First-principles data

[CHGNet 0.3.0 (machine-learned potential)] rock-salt ScN (remark: without LO-TO splitting): highest optical phonon frequency at Γ = 211 cm⁻¹; vs observed: ScN (Fm-3m): highest zone-centre phonon 340.7 cm⁻¹ (film, spectroscopic ellipsometry)